Calculated properties

1T-NbSe2 (P-3m1) was studied in DFT (LDA), where its atomic volume equals 20 Å³ per atom. Experiment gives NbSe2 (P-6m2) a volume of 21.56 Å³/atom (diffraction).